DFT results

When Hf4ZnInC2 (P-6m2) is calculated with HSE06, the density of states within about 0.4 eV of the Fermi level is 0.361 states/eV per atom.
We ran r²SCAN on As substituting for Se (site 2 of 2) in Mg2SeTe (Cm) (1 in 12) and found that its calculated widest gap near the Fermi level is 2.024 eV and its calculated gap between filled and empty levels is 0.572 eV.
As measured, undoped CuAlTe2 (I-42d) has a band gap of 2.06 eV. We ran r²SCAN on a Na-on-Al substitution in tetragonal copper aluminum telluride (I-42d) (substituted fraction x = 1/8) and found that its calculated widest gap near the Fermi level is 1.504 eV and its calculated gap between filled and empty levels is 0.000 eV.
When MgGeO3 (Pbca) is measured, the optical gap is 5.68 eV (polycrystal, 295 K, diffuse reflectance). When monoclinic magnesium metagermanate (P2<sub>1</sub>/m) is calculated with mTASK, the calculated smallest direct gap is 5.877 eV.
We ran r²SCAN on an orthorhombic TiTaB<sub>3</sub>(001) slab (Cmcm) (slab thickness = 6.1 Å) and found that its density of states within about 0.2 eV of the Fermi level is 0.389 states/eV per atom.
When a two-dimensional (2D) nanosheet of orthorhombic Mg<sub>3</sub>Sn<sub>5</sub>O<sub>8</sub> (Cmm2) (number of layers: 2) is calculated with rev-vdW-DF2, the hole mass (harmonic mean over directions) is 1.200 m_e.
When monoclinic V<sub>2</sub>TaNb<sub>2</sub>C<sub>5</sub> (C2/m) is calculated with PET-OMat-S (machine-learned potential), the bulk modulus is 271 GPa.
We ran HSE06 on a sheet of Bi2Se2Te (remark: doubtful) and found that its ionization energy is 5.90 eV.
We ran PET-MAD-S 1.6 (machine-learned potential) on tetragonal ScV<sub>2</sub> (I4/mmm) and found that its formation energy is 0.10 eV/atom.
We ran HSE06 on a triclinic CsSnS<sub>3</sub>(110) slab (P-1) (slab thickness = 7.2 Å) and found that its electron affinity is 2.52 eV.
When tetragonal TaWNb<sub>2</sub>Co<sub>6</sub>Al<sub>6</sub> (I4mm) is calculated with WC, the density of states within about 0.4 eV of the Fermi level is 0.870 states/eV per atom, the spin polarisation near the Fermi level is 0.28 % and the largest spin moment on one atom is 0.434 μB.
We ran v2-sregTM on the (100) surface of Pb3SeTe2 (Pmmn) (8.9 Å film) and found that its ionization energy is 4.80 eV.
In the lab, undoped AgInS2 (chalcopyrite, I-42d) shows a band gap of 1.9 eV. We ran HSE06 on a vanadium-on-Ag substitution in chalcopyrite AIS (10% V doping) (remark: doubtful: the moment doesn't fit the electron count, so bands are partly filled on this k-mesh) and found that its calculated widest gap near the Fermi level is 0.537 eV, its calculated gap between filled and empty levels is 0.000 eV, its net spin moment of the cell is 3.75 μB and its largest spin moment on one atom is 2.829 μB.
When an orthorhombic GaAl<sub>2</sub>P<sub>3</sub>(110) slab (C222<sub>1</sub>) (slab thickness = 15.5 Å) is calculated with HSE06, the calculated band gap is 1.57 eV.
We ran LDA on Hg substituting for In (next to 1 As and 3 P) in In2GaP2As (Cm) (1 in 12) (remark: doubtful: it includes the strain energy of another functional's geometry) and found that its substitution energy is 1.18 eV.
We ran HSE06 on tetragonal CaLa<sub>9</sub>Y<sub>2</sub> (P4/mmm) and found that its density of states within about 0.4 eV of the Fermi level is 1.241 states/eV per atom.